DFT results

PET-OMAD-S (machine-learned potential) predicts that Zn2SSe (space group P4/mmm) has a volume of 17.1 Å³/atom.
r2SCAN+D3(BJ) predicts that GaSe (space group P-6m2, #187) has a volume of 24.6 Å³/atom. In the lab, GaSe (P-6m2) shows a volume of 24.14 Å³/atom (diffraction).